AlGa$_3$In$_2$Sb$_6$ (Pmm2) was studied in PET-MAD-S 1.6 (machine-learned potential), where its lowest optical phonon at the zone centre (negative if imaginary) equals 37.68 cm⁻¹.

Within DFT-r2SCAN, FeGeNi$_2$ (P4/mmm) (-1% isotropic strain within the (001) plane) (remark: not the ground state) is found to have a density of states within about 0.2 eV of the Fermi level of 0.585 states/eV per atom, a mean Fermi velocity of 3.963 10⁵ m/s, a spin polarisation near the Fermi level of -4.26 % and a largest spin moment on one atom of 2.686 μB.

Mg2Zn2S3Se (P3m1) was studied in DFT-PBEsol, where its calculated smallest direct gap equals 1.787 eV.

Within PET-MAD-S 1.6 (machine-learned potential), CSi (Imm2) is found to have a volume of 10.6 Å³/atom. As measured, CSi (R3m) has a volume of 10.36 Å³/atom (diffraction).

Within DFT-PBEsol, STi (P$\bar{6}$m2) (+2% strain along [0001], no Poisson relaxation) (remark: without LO-TO splitting) is found to have a highest zone-center phonon of 373 cm-1.

HfV (P$\bar{6}$m2) (P = 10 GPa) was studied in AM05, where its density of states within about 0.2 eV of the Fermi level equals 1.437 states/eV per atom, its mean Fermi velocity equals 2.403 10⁵ m/s, its spin polarisation near the Fermi level equals 27.04 % and its largest spin moment on one atom equals 0.776 μB.

Within vdW-DF-cx, NaNbO$_7$Se$_2$ (Cmcm) is found to have a calculated smallest direct gap of 2.397 eV.

Ti2ZnN2 (P4mm) (at 10 GPa) was studied in DFT-PBEsol, where its lattice constant a equals 3.843 Å, its lattice constant c equals 4.502 Å, its density equals 4.723 g/cm³, its mean distance to the nearest neighbour equals 1.931 Å and its mean distance from the Zn site to its first shell of neighbours equals 1.896 Å.

beta-tin Si (I4$_1$/amd) (uniaxial strain ε = +2.4% along [110]) was studied in DFT-PBEsol (remark: doubtful), where its energy relative to the unstrained cell equals 4.493 meV/atom.

Within DFT-PBEsol, a nanosheet of As$_2$S$_3$ is found to have an electron affinity of 4.69 eV.

ordered Cs$_{0.5}$Rb$_{0.5}$Br (P4/mmm) was studied in PBE+D3(BJ), where its electron effective mass equals 0.33 m_e.

Within rSCAN, ordered In$_{0.5}$Al$_{1.5}$O$_3$ (Pm) (remark: doubtful: it includes the strain energy of another functional's geometry) is found to have a formation energy of -2.67 eV/atom.

Within PET-OMAD-S+D3(BJ) (machine-learned potential), InGaAl4N6 (Cm) (+1.6% biaxial strain in the (100) plane, other dimensions held) is found to have an energy relative to the unstrained cell of 7.574 meV/atom and a mean in-plane stress, positive in tension of 6.556 GPa.

Within DFT-r2SCAN, ordered Sn$_{0.2}$Si$_{0.3}$Ge$_{0.5}$ (Imm2) is found to have a longest distance from Si to its first shell of neighbours of 2.444 Å.

ordered Cd$_{0.5}$Zn$_{0.5}$Se (R3m) (-1% isotropic strain within the (0001) plane) was studied in PBE+D3(BJ), where its energy relative to the unstrained cell equals 1.647 meV/atom and its mean in-plane stress, positive in tension equals -0.971 GPa.

CdPbS2 (P4/mmm) was studied in WC, where its density of states within about 0.2 eV of the Fermi level equals 0.133 states/eV per atom.

Ge$_4$NiPd$_2$Pt (Pm) was studied in PET-OMat-S (machine-learned potential) (remark: without LO-TO splitting), where its highest zone-center phonon equals 244 cm-1.

Mg2AsBr (R3m) was studied in PBE+D3(BJ), where its volume equals 28.0 Å³/atom.

CuMnNi$_2$ (Cmmm) (uniaxial strain ε = -0.5% along [100]) was studied in DFT (LDA), where its lattice constant a equals 4.953 Å, its lattice constant b equals 6.935 Å, its lattice constant c equals 2.449 Å, its density equals 9.312 g/cm³, its mean distance to the nearest neighbour equals 2.449 Å and its shortest distance from Mn to its first shell of neighbours equals 2.449 Å.

Within SevenNet-l3i5 (machine-learned potential), As$_2$Mn$_2$Sr (P$\bar{3}$m1) (-1.6% isotropic strain within the (0001) plane) is found to have a volume of 20.6 Å³/atom.

Within DFT-PBE, Ir$_2$NiPtSi$_4$ (Pm) (uniaxial strain ε = -1.2% along [100]) is found to have a volume of 14.2 Å³/atom.

Within DFT-PBE, GeSb$_3$Te$_7$Y (P3m1) (remark: doubtful: it includes the strain energy of another functional's geometry) is found to have a formation energy of -0.38 eV/atom.

CuAu-ordered Ga$_{0.5}$Al$_{0.5}$N (+3% isotropic strain within the (110) plane) was studied in DFT-PBEsol, where its volume equals 11.2 Å³/atom.

Within PET-OMAD-S (machine-learned potential), wurtzite OZn (P6$_3$mc) (remark: without LO-TO splitting) is found to have a highest zone-center phonon of 524 cm-1. Experiment gives OZn (P63mc) a highest zone-centre phonon of 552 cm⁻¹ (the silent B1 mode, at 10 K, by inelastic neutron scattering, on a single crystal).

Within DFT-PBEsol, ordered Al$_{0.5}$In$_{0.5}$N (P3m1) (constrained to the AlGaN$_2$ lattice) is found to have an elastic constant C33 of 483.1 GPa, an elastic constant C44 of 33.14 GPa, a Poisson's ratio (Hill average) of 0.421, a longitudinal speed of sound in a polycrystal of 7.645 km/s, a transverse speed of sound in a polycrystal of 2.830 km/s and an elastic Debye temperature of 431.2 K.

Within rigid-ion Morse (force field), ordered BaZr$_{0.5}$Ti$_{0.5}$O$_3$ (P4/mmm) (-2.25% isotropic strain within the (001) plane) is found to have an energy relative to the unstrained cell of 15.94 meV/atom and a mean in-plane stress, positive in tension of -8.657 GPa.

Within DFT-PBE, O$_5$SbTa (I4mm) (remark: doubtful) is found to have a hole mass (harmonic mean over directions) of 1.485 m_e.

Within DFT-PBE, NaCl-type AsZr (+1% isotropic strain within the (001) plane) is found to have a density of states within about 0.2 eV of the Fermi level of 0.530 states/eV per atom, a mean Fermi velocity of 7.006 10⁵ m/s and a mean in-plane stress, positive in tension of 2.867 GPa.

AgZr$_3$ (Pm$\bar{3}$m) (-1% isotropic strain within the (001) plane) was studied in DFT-r2SCAN, where its lowest optical phonon at the zone centre (negative if imaginary) equals 100.3 cm⁻¹.

Within PET-MAD-S 1.6 (machine-learned potential), MoN$_2$Nb (P$\bar{3}$m1) (+1% isotropic strain within the (10$\bar{1}$0) plane) is found to have an energy relative to the unstrained cell of 3.687 meV/atom and a mean in-plane stress, positive in tension of 5.838 GPa.

AlB$_2$Fe$_2$ MAB phase was studied in DFT-r2SCAN (remark: doubtful: it includes the strain energy of another functional's geometry), where its formation energy equals -0.32 eV/atom.

Within DFT-PBEsol, HgO$_3$Pb (R32) (-2% isotropic strain within the (0001) plane) (remark: doubtful) is found to have a density of states within about 0.2 eV of the Fermi level of 0.176 states/eV per atom.